Pt1 S2 Se2 Sn1 in #12, two-dimensional crystal, 2 layers by PBE → IP 5.70 eV
ordered PbSe0.5S0.5 in #123 by MACE-MPA-0 (machine-learned potential) → cell volume per atom 28.8 Å³ per atom
S1 Ta1 Te1 in #187, niobium-on-tantalum substitution (next to 6 Te), 25% Nb by LDA (remark: doubtful) → density of states N(E) averaged over approximately EF ± 0.4 eV 0.823 states/eV per atom
MnFeNi in P3m1 by MEAM (force field) → bulk elastic modulus 164 GPa
yttrium hexaboride (YB6) in #221, (111)-oriented surface, 11.7 Å film by LDA → surface energy σ 1.70 J/m2
GeSi4C5 in I-4 by PBEsol → unit-cell edge length a 6.970 Å, lattice parameter c 4.410 Å
In5P2As2Sb in I-4m2 by PET-MAD-S 1.6 (machine-learned potential) → c44 34.28 GPa, ν (Hill average) 0.305, empirical-model Hv 3.791 GPa, longitudinal wave speed cL in a polycrystal 4.114 km s⁻¹, polycrystalline transverse sound velocity 2.179 km s⁻¹, ΘD (elastic) 237.4 K
Al5 As6 Ga1 in #156, indium-on-aluminum substitution (site 4 of 5), 1 in 15 by RPBE (remark: doubtful: it includes the strain energy of another functional's geometry) → substitution energy 0.59 eV
fluorite-type Al2Cu, iron-on-copper substitution, 1 in 8 by PBEsol → unit-cell edge length a 5.716 Å, avg. dopant–NN distance (8 neighbors) 2.418 Å, ΔV_atom/V_atom -0.258 %
ZnSiN2 in P3m1 by WC → cell volume per atom 10.5 Å³ per atom
fluorite-type platinum dialuminide by PW91 (remark: doubtful: it includes the strain energy of another functional's geometry) → ΔEf -0.94 eV atom⁻¹; vs experiment: formation enthalpy = -252 kJ/mol (quoted from the de Boer and Pretorius compilations)
zinc-blende magnesium selenide in #216, (110)-oriented surface, 12.6 Å film by rSCAN → electron affinity (EA) 3.25 eV
alpha-cristobalite silicon dioxide in #92, (001)-oriented surface, 5.3 Å film by PBEsol → surface energy σ 2.06 J/m2; vs experiment: SiO2 (amorphous): mean surface energy = 0.259 J/m² (296 K, surface enthalpy, dried precipitated silica gel, heat of solution calorimetry)
In4NSb3 in P-4m2, Cd substituting for In (next to 2 N), 12.5% Cd by PBEsol → density of states N(E) averaged over approximately EF ± 0.4 eV 0.243 states/eV per atom
TiSi in Cmmm by PBE (remark: doubtful: it includes the strain energy of another functional's geometry) → ΔEf -0.52 eV atom⁻¹; vs experiment: TiSi (orthorhombic, Pnma): formation enthalpy = -39.2 kcal/mol
Fe1 Ru3 in #194, (0001)-oriented surface, 10.4 Å film by PBEsol (remark: doubtful) → density of states N(E) averaged over approximately EF ± 0.2 eV 1.310 states/eV per atom
Heusler TiCo2Mn in #225 by r2SCAN (remark: doubtful) → density of states N(E) averaged over approximately EF ± 0.2 eV 0.348 states/eV per atom, mean Fermi velocity ⟨vF⟩ 4.218 10⁵ m/s, spin polarisation in the vicinity of the Fermi level 76.98 %, maximum spin magnetic moment on a single atom 3.408 μB
Hf1 Pd1 Si1, (001)-oriented slab, about 11 Å thick by LDA → work function φ 3.82 eV
ilmenite-type lithium tantalate, (0001)-oriented surface, 14.5 Å film by MACE-MPA-0 (machine-learned potential) → surface energy σ 0.29 J/m2
aluminum nitride (AlN) in #216, (110)-oriented surface, 14.0 Å film by PBE0@PBE → calculated Eg^dir 4.751 eV; vs experiment: AlN (F-43m): smallest direct gap = 5.93 eV (film, spectroscopic ellipsometry)
ordered Sn0.5Si0.5O2 in #7, neutral oxygen vacancy (site 3 of 4), 24-atom cell by PBEsol → calculated largest Eg near the Fermi energy 3.053 eV, calculated ε(lowest unoccupied) − ε(highest occupied) 3.053 eV
TiTa3Al2C2 in P3m1, N substituting for C (next to 6 Ta), 1 in 8 by PBEsol → substitution energy -0.73 eV
Hf1 S5 Se1 Sn2 in #8 by rev-vdW-DF2 → electron band mass 0.57 mₑ
Hf2 O8 Si1 Ti1 in #6 by PBEsol → ΔEf -3.20 eV atom⁻¹